Simulation summary

When O9Sr3Ti2Zr [P-3m1] (-2.4% biaxial strain in the (0001) plane) is calculated with HLE16, the theoretical band gap is 2.2 eV.
When GaNbO4 [C2/m] (-0.75% biaxial strain in the (001) plane) is calculated with r²SCAN, the longest distance from O to its first shell of neighbours is 2.185 Å and the strain normal to the (001) plane is 0.598 %.
When AlBiGaP [Cc] is calculated with r2SCAN+D3(BJ), the theoretical band gap is 1.0 eV.
We ran r²SCAN on AlBrCuGaS3 [Cm] and found that its volume is 22 Å³/atom.
We ran OFR2 on Ga3IrY2 [Cm] and found that its density of states within about 0.2 eV of the Fermi level is 0.553 states/eV per atom.
We ran PET-OMat-S (machine-learned potential) on Au4In2La5Y [I4mm] and found that its shear modulus (Hill average) is 19.80 GPa, its Young's modulus (Hill average) is 53.50 GPa, its elastic constant C11 is 93.00 GPa, its elastic constant C12 is 44.31 GPa, its elastic constant C13 is 46.31 GPa and its elastic constant C33 is 80.22 GPa.
We ran r²SCAN on CuGaMg4 [I422] (-3% biaxial strain in the (100) plane) and found that its volume is 18 Å³/atom.
When HgSe3TeZn3 [Pm] is calculated with PBEsol, the formation energy is -0.5 eV/atom.
When CuNa5O4 [C2/m] is calculated with HSE06, the theoretical band gap is 2.4 eV.
When half-Heusler IrSbZr is calculated with PET-OMAD-S (machine-learned potential), the bulk modulus is 172 GPa.
When Na3InP2O8 [C2/m] is calculated with PBEsol, the formation energy is -2.2 eV/atom.
When Al2N5Sc3 [Immm] is calculated with PBEsol, the volume is 10 Å³/atom.
We ran r2SCANh on Ba2O5RbTa [Immm] and found that its theoretical smallest direct gap is 4.597 eV.
We ran HSE06 on AlRh2Zn [P4/mmm] (remark: without LO-TO splitting) and found that its highest zone-center phonon frequency is 349 cm-1.
When Ir4PbSn7 [P-43m] is calculated with HSE06, the formation energy is -0.3 eV/atom.
When S4Se2Sn3 [C2/m] is calculated with rVV10, the theoretical band gap is 0.6 eV.
Experimentally, GePtZr (Pnma) has a volume of 16.91 Å³/atom (295 K, diffraction). When GePtZr [F-43m] is calculated with HSE06, the volume is 19 Å³/atom.
When AgGe2NiY [I-4m2] is calculated with LDA (remark: doubtful: it includes the strain energy of another functional's geometry), the formation energy is -0.5 eV/atom.
We ran r²SCAN on Mo2Au [Fmmm] and found that its density of states within about 0.4 eV of the Fermi level is 0.706 states/eV per atom and its highest zone-centre vibration of the computed cell is 228.7 cm⁻¹.
When Hf2N3Nb2 [Imm2] is calculated with PBEsol, the lowest optical phonon at the zone centre (negative if imaginary) is 129.3 cm⁻¹, the electron-phonon coupling constant λ is 0.577 and the electrons' mean free path at 300 K is 3.982 nm.
We ran WC on AgAuNa2Se2 [P-6m2] and found that its formation energy is -0.6 eV/atom.
When AlAsO8SbY [I-4m2] is calculated with HSE06, the theoretical smallest direct gap is 3.444 eV.
When AlB4N3P2 [R3m] is calculated with vdW-DF-cx (remark: doubtful: it includes the strain energy of another functional's geometry), the formation energy is -0.7 eV/atom.
When AuNiSn4 [P4/mmm] is calculated with PBEsol, the resistivity times mean free path, ρλ (in the basal plane) is 10.61 10⁻¹⁶ Ω m², the resistivity times mean free path, ρλ (along c) is 10.61 10⁻¹⁶ Ω m² and the Poisson's ratio (Hill average) is 0.428.